K1 Li1 N2 Sn1 in P-4m2, tetragonal, (100)-plane biaxial strain: -0.5%
functional: PET-OMat-S (machine-learned potential)
volume: 17.5 Å³ per atom

ScTaP<sub>2</sub> in P3m1, No. 156
functional: PET-MAD-S 1.6 (machine-learned potential)
formation energy: -1.19 eV per atom

MgPb<sub>2</sub>TeO<sub>6</sub> in P4/mmm, No. 123, P4/mmm-ordered, unlike-pair fraction 33%
functional: LAK
theoretical band gap: 0.52 eV

tetragonal barium metatitanate, biaxial ε<sub>∥</sub> = -1%, (001) plane
functional: PBE
remark: without LO-TO splitting
highest zone-center phonon frequency: 600 cm⁻¹
lab value: unstrained BaTiO3 (P4mm): highest zone-centre phonon 515 cm⁻¹ (single crystal, Raman)

thortveitite-type dicalcium diarsenate
functional: r2SCAN
mean electron effective mass: 0.53 electron masses

SnPtTe<sub>4</sub> in P-3m1, No. 164
functional: LDA
density of states within about 0.2 eV of the Fermi level: 0.481 states/eV per atom

Mn3Fe3Ga2 in Amm2, +1.5% biaxial strain in the (010) plane
functional: SevenNet-0 (machine-learned potential)
energy relative to the unstrained cell: 2.946 meV/atom
mean in-plane stress, positive in tension: 2.580 GPa

HfMoN<sub>2</sub> in P-3m1, No. 164
functional: PW91
mean Fermi velocity: 3.763 10⁵ m/s

Ni in Fm-3m
functional: LDA
density of states within about 0.2 eV of the Fermi level: 1.683 states/eV per atom
mean Fermi velocity: 2.818 10⁵ m/s
spin polarisation near the Fermi level: -78.92 %
largest spin moment on one atom: 0.630 μB
lab value: ordered moment 0.6 μB (fcc, for Ni, 0 K, neutron diffraction)

Ti in P6/mmm
functional: PBEsol
volume: 16.4 Å³ per atom
lab value: Ti (P63/mmc): volume 17.64 Å³/atom (diffraction)

trigonal tellurium
functional: PBE+D3(BJ)
volume: 31.8 Å³ per atom
lab value: volume 33.94 Å³/atom (diffraction)

Zn5SSe2Te2 in Imm2, -2.4% uniaxial strain along [100]
functional: LDA
theoretical band gap: 0.73 eV

InBiS<sub>2</sub> in P3m1, No. 156, pressure: 6 GPa
functional: PBEsol
density of states within about 0.2 eV of the Fermi level: 0.240 states/eV per atom
mean Fermi velocity: 7.007 10⁵ m/s

strontium titanium trioxide (SrTiO<sub>3</sub>) in Amm2, No. 38
functional: rigid-ion Morse (force field)
remark: doubtful
volume: 12.1 Å³ per atom
lab value: SrTiO3 (Pm-3m): volume 11.91 Å³/atom (diffraction)

ordered WS<sub>1.75</sub>Se<sub>0.25</sub> in P3m1, No. 156, uniaxial [11-20] strain of -1%
functional: rev-vdW-DF2
lattice constant a: 3.183 Å
lattice constant c: 25.01 Å
density: 7.909 g/cm³
mean distance to the nearest neighbour: 2.423 Å
shortest distance from S to its first shell of neighbours: 2.408 Å
longest distance from S to its first shell of neighbours: 2.423 Å

Al<sub>6</sub>P<sub>3</sub>As<sub>2</sub>Sb in C2, No. 5, +3.6% shear deformation between [010] and [001]
functional: PBEsol
mean electron effective mass: 0.27 electron masses

Sn2Ge3SiN8 in C2/m, +0.8% uniaxial strain along [100]
functional: MACE-MPA-0 (machine-learned potential)
energy relative to the unstrained cell: 0.656 meV/atom
uniaxial stress, positive in tension: 2.382 GPa

CdBeF4 in Cmmm
functional: PBE
theoretical smallest direct gap: 4.343 eV

La2PdNiGa4 in Amm2, -1% uniaxial strain along [010]
functional: PBEsol
density of states within about 0.2 eV of the Fermi level: 0.663 states/eV per atom
energy relative to the unstrained cell: 0.838 meV/atom
uniaxial stress, positive in tension: -1.331 GPa

NiCuAl in F-43m, No. 216, fixed PtCuAl cell
functional: PBE
density of states within about 0.2 eV of the Fermi level: 0.629 states/eV per atom
mean Fermi velocity: 6.381 10⁵ m/s
largest spin moment on one atom: 0.000 μB

Ti2N in R-3m
functional: LAK
remark: doubtful: it includes the strain energy of another functional's geometry
formation energy: -1.28 eV per atom
lab value: Ti2N (P42/mnm): formation enthalpy -397.4 kJ/mol (handbook value quoted as experimental)

ordered Sc<sub>0.75</sub>Al<sub>0.25</sub>N in C2/m, No. 12, biaxial ε<sub>∥</sub> = -1.6%, (001) plane
functional: r2SCAN
theoretical band gap: 0.65 eV

GaBi in P4/nmm
functional: PBEsol
density of states within about 0.4 eV of the Fermi level: 0.341 states/eV per atom
Drude plasma energy (mean over directions): 4.356 eV
Drude plasma energy (in the basal plane): 4.724 eV
Drude plasma energy (along c): 3.505 eV
resistivity times mean free path, ρλ (mean over directions): 24.09 10⁻¹⁶ Ω m²
resistivity times mean free path, ρλ (in the basal plane): 21.74 10⁻¹⁶ Ω m²

ordered Zr<sub>0.5</sub>Hf<sub>0.5</sub>N in P4/mmm, No. 123
functional: LDA
density of states within about 0.2 eV of the Fermi level: 0.293 states/eV per atom
mean Fermi velocity: 10.62 10⁵ m/s